DFT results

When PtNi3Ge2Si2 [Pm] is calculated with GGA-PBEsol, the shortest Si–neighbor distance in the first coordination shell is 2.235 angstrom and the distance from Si to its farthest first-shell neighbor is 2.752 angstrom. We ran rigid-ion Morse (force field) on ZrTi₃O₈ [Immm] and found that its volume is 11 Å^3/atom. We ran r²SCAN on YAlO₃ [Imma] (remark: doubtful) and found that its hole eff. mass (directional harmonic avg.) is 1.005 m_e. Measurements on Ti (Im-3m) find a band gap of 0 eV (β (bcc), metallic, no gap). When body-centered cubic Ti is calculated with GGA-PBE, the calculated VBM–CBM gap is 0.0 eV. We ran GGA-PBE on Ho₅Ni₂In₄ [Pbam] and found that its ΔE_f is -0.5 eV per atom. We ran GGA-PBEsol on hexagonal close-packed Mg (ε_biax = -1.2% in the (112̄0) plane) and found that its DOS near E_F (about ±0.2 eV) is 0.376 states/eV per atom, its Fermi-surface average of v_F is 10.08 10⁵ m/s, its energy difference ΔE with respect to the unstrained lattice is 1.434 meV/atom and its mean in-plane stress (negative in compression) is -0.903 GPa. As measured, unstrained BiI (C2/m) has a volume of 39.78 Å³/atom (diffraction). We ran PBE+D3(BJ) on beta-BiI (ε_biax = +1.2% in the (100) plane) and found that its volume is 40 Å^3/atom. We ran GGA-PBE on AuCuSnIn [P3m1] and found that its ρ is 9.659 g/cm³, its average nearest-neighbor distance is 2.710 angstrom, its a-axis length is 4.291 angstrom, its lattice constant c is 5.326 angstrom and its average distance from the In site to its 6 nearest neighbors is 2.814 angstrom. We ran PBE+D3(BJ) on Rb₂Ge₂Br₃I₃ [Cm] (in the unit cell of Cs₂Ge₂Br₃I₃) and found that its hole eff. mass (directional harmonic avg.) is 0.060 m_e. We ran GGA-PBEsol on WTeCrMoS₁₂ [P4] and found that its ρ is 3.418 g/cm³, its average nearest-neighbor distance is 2.158 angstrom, its a-axis length is 5.766 angstrom, its lattice constant c is 12.33 angstrom and its average distance from the S site to its first coordination shell is 2.345 angstrom. We ran LDA on SnSi₂O₆ [C2] (in the unit cell of GeSi₂O₆) and found that its calculated VBM–CBM gap is 3.2 eV. We ran r²SCAN on Ta₂Nb₃N₅ [R3̄m] (external pressure of 10 GPa) and found that its volume is 10 Å^3/atom. We ran GGA-PBE on GeSiCSn [P3m1] (-0.8% [112̄0] uniaxial strain) and found that its DOS near E_F (about ±0.2 eV) is 0.070 states/eV per atom, its energy difference ΔE with respect to the unstrained lattice is 0.664 meV/atom and its uniaxial tensile stress (negative in compression) is -1.282 GPa. When CrFeBAs [Pmn2₁] (in the unit cell of CrFeBP) is calculated with GGA-PBE, the average nearest-neighbor distance is 2.111 angstrom and the average distance from the As site to its 9 nearest neighbors is 2.279 angstrom. Measurements on HfO2 (P21/c) find a shear modulus of 109.2 GPa (powder, sonic resonance at room temperature). Measurements on HfO2 (monoclinic, P21/c) find a Young's modulus of 246 GPa (ceramic, 298 K). Measurements on HfO2 (phase not stated) find a Poisson's ratio of 0.25 (bulk value). When anatase HfO2 [I41/amd] is calculated with r²SCAN, the Voigt–Reuss–Hill shear modulus is 49.20 GPa, the polycrystalline Young's modulus (Hill) is 136.2 GPa, the relative energy vs. the Pca21 polymorph is 13.05 meV/atom, the Poisson's ratio (Hill) is 0.384 and the polycrystalline P-wave velocity is 5.601 km/s. We ran GGA-PBE on Sn2PbSeTe2 [P3m1] and found that its frequency of the lowest Γ-point optical mode (negative values denote imaginary frequencies) is 20.62 cm^-1. As measured, Ni2In (P63/mmc) has a volume of 12.97 Å³/atom (diffraction). When hexagonal Ni₂In is calculated with GGA-PBEsol, the volume is 13 Å^3/atom. As measured, Mo2SbS2 (P21/m) has a = 6.509, b = 3.182, c = 9.355 Å (powder X-ray diffraction, on the paper's own axes). When Mo₂SbS₂ [P2₁/m] is calculated with GGA-PBEsol, the a-axis length is 6.500 angstrom, the lattice parameter b is 3.156 angstrom, the lattice constant c is 9.347 angstrom, the ρ is 6.810 g/cm³, the average nearest-neighbor distance is 2.442 angstrom and the ∠(a, c) of the conventional cell is 106.1 degrees. We ran GGA-PBEsol on CrFe₄ [C2/m] (+2.4% [001] uniaxial strain) (remark: doubtful) and found that its magnetic moment per atom is 1.6 μ_B/atom. When Hf₂TiGeO₈ [Cm] (ε_biax = +1% in the (001) plane) is calculated with GGA-PBEsol, the calculated smallest direct gap is 3.053 eV. Experiment gives SiO2 (phase not stated) at ambient pressure a band gap of 9.0 eV (300 K). We ran r²SCAN on high quartz (SiO₂) (external pressure of 4 GPa) and found that its calculated VBM–CBM gap is 6.4 eV. We ran GGA-PBE on In₂NP [R3m] and found that its DOS near E_F (about ±0.2 eV) is 0.123 states/eV per atom. We ran GGA-PBEsol on In₂AlP₂As [Cm] (+2% [010] uniaxial strain, lateral dimensions fixed) (remark: doubtful) and found that its static ε_r is 14. When W₂MoCo [Fm3̄m] is calculated with SevenNet-0 (machine-learned potential), the volume is 15 Å^3/atom.